Crystal, Symmetry, System, Method, Remark, Result, experiment
PrMn₂SiGe, Cmcm, -, HSE, -, calculated band gap Eg 0.0 eV, -
InAl₂, C2/m, -, r²SCAN, -, mean atomic volume 19 Å³/atom, -
Ti4CdC2P, P-6m2, -, HISS, -, mean atomic volume 13 Å³/atom, -
zinc tin phosphide, P4̄m2, "+1.6% (001) biaxial strain, out-of-plane dimension fixed", GGA-PBEsol, -, calculated band gap Eg 0.4 eV, "unstrained ZnSnP2 (chalcopyrite, I-42d): band gap 1.45 eV"
Cu₄Hg₂SiGeS₈, Pm, uniaxial [100] strain of +0.5%, r²SCAN, -, mean atomic volume 20 Å³/atom, -
TiNbSi, I4mm, -, MACE-MPA-0 (machine-learned potential), -, mean atomic volume 16 Å³/atom, -
CsAcTeSe, R3m, -, HSE, -, calculated Eg (direct) 3.073 eV, -
AlBAs2, P-4m2, -1% biaxial strain in the (100) plane, GGA-PBEsol, without LO-TO splitting, highest optical phonon frequency at Γ 629 1/cm, -
LaYAgZn, F4̄3m, -, r²SCAN, -, calculated band gap Eg 0.0 eV, -
SrCu₂O₂, I4₁/amd, uniaxial [110] strain of -0.8%, GGA-PBEsol, -, mean atomic volume 14 Å³/atom, -
YSc2In2N5, C2/m, -, GGA-PBEsol, -, shear sound speed (polycrystalline) 4.122 km s⁻¹; θD from elastic constants 589.4 K, -
TiIrCoAl, F4̄3m, under 16 GPa, HSE, -, lowest q = 0 optical phonon frequency ν_opt (minus sign if imaginary) 217.5 1/cm, -
BaLaAgS₃, Cmcm, uniaxial [001] strain of -3%, GGA-PBEsol, -, mean atomic volume 25 Å³/atom, -
zinc telluride, P6₄22, -, LDA, -, mean atomic volume 24 Å³/atom, ZnTe (F-43m): volume 28.08 Å³/atom (diffraction)
methane, I4̄3m, under 0.5 GPa, HSE06+D3, -, calculated band gap Eg 9.6 eV, -
Co₄As₃PSeS₃, R3, -, evGW0@PBEsol, -, calculated band gap Eg 1.4 eV, -
barium orthovanadate, R3̄m, "-1.5% (0001) biaxial strain, out-of-plane dimension fixed", DD-r2SCANH, -, calculated Eg (direct) 6.837 eV, "unstrained Ba3V2O8 (R-3m): optical gap 3.57 eV (powder, diffuse reflectance edge)"
rhombohedral antimony, R3̄m, "+1.12% shear, axes [11̄00] and [0001]", PET-OMAD-S (machine-learned potential), -, lowest q = 0 optical phonon frequency ν_opt (minus sign if imaginary) 88.82 1/cm, -
SrCa₂LaIr, P4/mmm, -, r²SCAN, -, mass density 4.480 g/cm³; avg. NN distance rNN 3.061 Å; unit-cell edge length a 5.790 Å; unit cell dimension c 5.517 Å; mean Ir-site bond distance (CN = 6) 2.849 Å, -
Y₃Ru₂Au, P4/mmm, -, GGA-PBEsol, -, mean atomic volume 20 Å³/atom, -
Ge2ZrTiO8, Cmm2, -, MACE-MPA-0+D3(BJ) (machine-learned potential), -, mean atomic volume 11 Å³/atom, -
TiCu₅, Cmmm, -, SevenNet-l3i5 (machine-learned potential), -, lowest q = 0 optical phonon frequency ν_opt (minus sign if imaginary) 134.6 1/cm, -
aluminium oxide, R3m, -, HSE06+BSE, -, refractive index at λ = 589 nm from the Bethe–Salpeter equation 1.796, "Al2O3 (sapphire, R-3c): refractive index 1.769 (at 589.3 nm, 293 K)"
HfTaTi₂N₄, Pmm2, at the lattice parameters of HfZrTi₂N₄, GGA-PBEsol, -, electron-phonon coupling strength λ 0.473; electronic mean free path at room temperature 5.177 nm, -